First-principles data

CsBaGaCl6 in P312 was studied in r2SCAN meta-GGA (remark: without LO-TO splitting), where its highest optical phonon frequency at Γ equals 272 cm⁻¹.

A-type Y$_2$O$_3$ in P$\bar{3}$m1, #164 (pressurized to 8 GPa) was studied in DFT (PBEsol) (remark: without LO-TO splitting), where its highest optical phonon frequency at Γ equals 533 cm⁻¹. In experiments on Y2O3 (Ia-3) at ambient pressure, the highest zone-centre phonon is 592 cm⁻¹ (powder, Raman).